formula, symmetry, case, theory, VBM depth below vacuum [eV], expt.
GaAl2N3, I-4m2, "(100) surface, 9.4 Å film", r²SCAN, 5.85, -
tetragonal silver aluminate (110) surface, "I-42d, No. 122", 8.7 Å film, BLYP, 5.74, -
monoclinic CaPSe3 (110) surface, "P2_1/c, No. 14", 9.0 Å film, PBEsol, 5.34, -
SnS, I4/m, "(100) surface, 5.5 Å film", r²SCAN+rVV10, 5.07, "SnS (Pnma): ionisation energy 4.71 eV (single crystal, (100) face, XPS valence band edge and secondary electron cutoff)"